compound	symmetry	case	measured	functional	remark	result
CsLiTeO4	I-4	(100) surface, 15.1 Å film	-	GGA-PBE	-	ionisation energy 6.74 eV
In₂AlN₃	Cmc2₁, orthorhombic	point defect Va_N⁰ (next to 2 Al and 2 In), 24-atom simulation cell, with respect to the elemental phases	-	revPBE+D3(BJ)	doubtful: it includes the strain energy of another functional's geometry	defect formation enthalpy ΔHf 3.46 eV
TiTaO₄(110) slab	I4₁md, tetragonal	9.5 Å thick layer	-	PW91	-	ionisation energy 4.70 eV
CsKPdBr₄	Pmmm, orthorhombic	-	-	GGA-PBE	-	cell volume per atom 40.4 A^3/atom
WSSe	R3m, rhombohedral	-	-	PBE+D3(BJ)	-	cell volume per atom 18.5 A^3/atom
Co₂Ni₂Si₇Ge	Fmm2, orthorhombic	point defect As_Si (site 1 of 5), substituted fraction x = 1/14	-	GGA-PBE	-	N(E) within ~0.4 eV of EF 0.231 states/eV per atom
TaNbP₂	Pc, monoclinic	-	-	GGA-PBEsol	-	cell volume per atom 15.5 A^3/atom
Tl4O3	P21/m	-	-	LDA	-	me* 0.26 m0
Al₄Se₃S	P3m1, trigonal	point defect Cd_Al (site 4 of 4), substituted fraction x = 1/16	-	r2SCAN+D3(BJ)	-	a-axis lattice constant 3.728 Å; lattice constant c 16.14 Å; average of the 4 shortest interatomic distances from the doping site 2.613 Å; relative change in volume per atom 0.429 %
K(111) slab	Im3̄m, cubic	7.5 Å thick layer	-	GGA-PBE	doubtful	N(E) within ~0.2 eV of EF 0.749 states/eV per atom
Cd₂HgS₃	I4̄m2, tetragonal	-	-	LDA	-	calculated width of the largest electronic gap close to EF 0.492 eV; calculated energy separation between the highest filled and lowest empty states 0.492 eV
InBi(100) slab	P4/nmm, tetragonal	12.2 Å thick layer	-	GGA-PBEsol	-	mean NN distance 3.127 Å; film thickness measured between the outermost atomic centers 9.627 Å; closest atom–atom distance 3.103 Å
Hf₂Ag(001) slab	I4/mmm, tetragonal	17.7 Å thick layer	-	GGA-PBEsol	-	N(E) within ~0.2 eV of EF 1.088 states/eV per atom
HfPbSi₂O₈	Cmm2, orthorhombic	-	-	GGA-PBE	-	calculated bandgap energy 0.79 eV
beta-Y₂Si₂O₇(110) slab	-	5.4 Å thick layer	-	GGA-PBEsol	-	calculated bandgap energy 3.78 eV
LiF	-	-	band gap 13.7 eV (single crystal, direct)	PBE0+D3(BJ)	-	calculated width of the largest electronic gap close to EF 12.30 eV; calculated energy separation between the highest filled and lowest empty states 12.30 eV
Al₂WMo₃	P2/m, monoclinic	-	-	revTPSS	-	calculated bandgap energy 0.00 eV
SrIn₂As₂	P6₃/mmc, hexagonal	-	-	PET-OMAD-S (machine-learned potential)	-	formation energy -0.61 eV atom⁻¹
Ti₅Al₂C₃	R3̄m, rhombohedral	point defect Pb_Al, dopant: Pb, 25%	-	r²SCAN	-	N(E) within ~0.4 eV of EF 0.327 states/eV per atom
TiZrN₂	P4/mmm, tetragonal	-	-	GGA-PBE	-	N(E) within ~0.4 eV of EF 0.400 states/eV per atom
InN	-	(11-20) film, about 7 Å thick	-	PBE0@PBE	-	electron affinity (EA) 4.66 eV
Fe₂PBr	P4mm, tetragonal	nanosheet, 3-layer slab	-	PBE+D3(BJ)	-	mean NN distance 2.355 Å; vertical distance between the top and bottom atoms 14.91 Å; mean interlayer spacing ⟨d⟩ 5.771 Å
HfSTe	P-6m2	neutral Te-on-S antisite, 24-atom cell	-	PBE+D3(BJ)	-	mean outward relaxation of the nearest neighbours around the defect 0.130 Å; greatest distance moved by any host atom 0.157 Å
Ag₂PAs₂Br(100) slab	Pmn2₁, orthorhombic	5.6 Å thick layer	-	GGA-PBE	doubtful: the cells may differ in a second way, such as a distortion that only some of them made, so their differences needn't come from the stated change	ionisation energy 4.91 eV
ε-Cu₃Sn	Pmmn, orthorhombic	-	volume 14.05 Å³/atom (diffraction)	GGA-PBEsol	-	cell volume per atom 13.9 A^3/atom
SiGe7	P-43m	-	-	LDA	-	highest phonon frequency at q = 0 for the cell used in the calculation 387.8 cm⁻¹; ΔH_mix from the Fd3̄m end members Ge and Si 5.412 meV atom⁻¹
Sb₄Se₃S₃	Pmn2₁, orthorhombic	-	-	PBE+D3(BJ)	-	avg. NN distance (S) 2.548 Å
CaFeCoP₂(100) slab	I4̄m2, tetragonal	3.8 Å thick layer	-	GGA-PBE	doubtful	mean NN distance 2.284 Å; film thickness measured between the outermost atomic centers 2.344 Å; closest atom–atom distance 2.126 Å
Pt₂Al₃(101̄0) slab	P3̄m1, trigonal	10.9 Å thick layer	-	GGA-PBEsol	-	N(E) within ~0.2 eV of EF 0.290 states/eV per atom
PtPdGeSi	Pmn2₁, orthorhombic	point defect Ga_Ge, dopant: Ga, 12.5%	-	r²SCAN	-	N(E) within ~0.4 eV of EF 0.255 states/eV per atom
YSc₃In₄O₁₂	R3, rhombohedral	-	-	SevenNet-0 (machine-learned potential)	-	VRH shear modulus G 57.42 GPa; modulus of elasticity (Hill average) 153.1 GPa; highest phonon frequency at q = 0 for the cell used in the calculation 596.9 cm⁻¹; mixing enthalpy with respect to R3c ScInO₃ and R3c YInO₃ 7.200 meV atom⁻¹
Si3Ge	Cc	-	-	GGA-PBE	-	a-axis lattice constant 9.534 Å; b 6.759 Å; lattice constant c 6.754 Å; crystal density 3.377 g/cm³; mean NN distance 2.371 Å; angle β between the conventional lattice vectors a and c 134.9 degrees